With GGA-PBE, we obtain for zinc-blende AlP [F-43m] a volume of 20.9 Å³/atom.

Calculations on hexagonal InN with GFN1-xTB (tight binding) yield a volume of 17.4 Å³/atom. When it is measured, the volume is 15.39 Å³/atom (diffraction).

Calculations on NbZrN2 [P4/mmm] (ε_biax = +2.4% in the (001) plane) with PW91 yield a volume of 11.9 Å³/atom.

With GGA-PBE, we obtain for Ti4Zr3N7 [R3m] (uniaxially strained by -1.5% along [0001]) a volume of 10.6 Å³/atom.

Calculations on Ni3Pd4 [R-3m] (ferromagnetic (11-20) sheets with alternating magnetization) with GGA-PBEsol yield a volume of 12.9 Å³/atom.

Calculations on Hf2BiKO6 [Amm2] (at a pressure of 8 GPa) with GGA-PBEsol yield a volume of 13.3 Å³/atom.

Calculations on PbBr2 [P6_3mc] with LDA yield a volume of 32.6 Å³/atom. As measured, PbBr2 (Pnma) has a volume of 30.34 Å³/atom (diffraction).

Calculations on ZnTe [R3m] with WC yield a volume of 29.0 Å³/atom. When ZnTe (F-43m) is measured, the volume is 28.08 Å³/atom (diffraction).

With GFN1-xTB (tight binding), we obtain for Al2Ga4P5As [Pmm2] a volume of 22.2 Å³/atom.

With MACE-MPA-0 (machine-learned potential), we obtain for GaBP2 [P3m1] a volume of 15.7 Å³/atom.

With GGA-PBE, we obtain for zinc-blende CdTe [F-43m] a volume of 35.9 Å³/atom. Experimentally, CdTe (F-43m) has a volume of 34.01 Å³/atom (diffraction).

Calculations on AlB3N4 [P-43m] with GGA-PBE yield a volume of 7.1 Å³/atom.